Computed values

## Al2PAs (Pca21)
SCAN results
theoretical Eg^dir: 1.059 eV

## InAl3As2Sb2 (11-20) (#160), film thickness 10.6 Å
hybrid DFT (HSE06) results
theoretical Eg^dir: 1.632 eV

## ZrS2Br2 (#12), two-dimensional (2D) nanosheet, 1L
r²SCAN+D3(BJ)-ATM results
theoretical Eg^dir: 1.913 eV

## Na6OTe2 (10-10) (#164), film thickness 11.8 Å
DFT (r2SCAN) results
theoretical Eg^dir: 1.876 eV

## Ga2TeS (#164), two-dimensional (2D) nanosheet, 2-layer slab
HSE06+D3 results
theoretical Eg^dir: 1.562 eV
hole eff. mass (directional harmonic avg.): 0.182 m₀

## CaMgP2Se6 (#146), two-dimensional (2D) nanosheet, 4-layer slab
DFT (LDA) results
theoretical Eg^dir: 2.029 eV

## Ba2SrCl6 (110) (#71), film thickness 8.2 Å
HISS results
theoretical Eg^dir: 7.152 eV

## Y2CN2O2 (11-20) (#164), film thickness 9.2 Å
hybrid DFT (HSE06) results
theoretical Eg^dir: 4.047 eV

## KCuO2 (100) (#63), film thickness 6.7 Å
HSEsol results
theoretical Eg^dir: 2.463 eV

## Rb2TlBr3 (100) (#71), film thickness 9.5 Å
TM results
theoretical Eg^dir: 3.689 eV

## SrMgSn (Pnma), (010) surface, 9.7 Å film
hybrid DFT (HSE06) results
theoretical Eg^dir: 0.409 eV

## ZnP2 (#33)
HISS results
theoretical Eg^dir: 2.879 eV
expt.: ZnP2 (P43212): smallest direct gap = 2.46 eV (at an unstated temperature)

## In4GaP4As (010) (#44), film thickness 4.1 Å
HISS results
theoretical Eg^dir: 2.309 eV

## CdHg2ZnS4 (11-20) (#156), film thickness 8.1 Å
DFT (r2SCAN) results
theoretical Eg^dir: 1.667 eV

## K2TlVSe4 (I-42m)
BEEF-vdW results
theoretical Eg^dir: 1.230 eV

## Pb6Se5Te (#164)
hybrid DFT (HSE06) results
theoretical Eg^dir: 0.869 eV